When cubic CrN is calculated with DFT (PBE) (remark: not the ground state; doubtful), the cell volume per atom is 9 Å^3/atom. Experimentally, it has a volume of 8.92 Å³/atom (diffraction).
We ran BLYP on ordered Sc0.8In0.2N [R-3m] ((0001) in-plane biaxial strain of +0.8%) and found that its theoretical E_g^dir is 1.577 eV.
When chalcopyrite MgSiN2 [I-42d] (+3% uniaxial strain along [110]) is calculated with PET-OMAD-S+D3(BJ) (machine-learned potential) (remark: without LO-TO splitting), the highest-frequency Γ mode without LO–TO splitting is 869 cm⁻¹. As measured, unstrained MgSiN2 (wurtzite-derived orthorhombic, Pna21) has a highest zone-centre phonon of 1026 cm⁻¹ (powder, Raman).
When CsKHCl [P4mm] is calculated with r2SCAN meta-GGA, the electron effective mass is 0.90 m_e.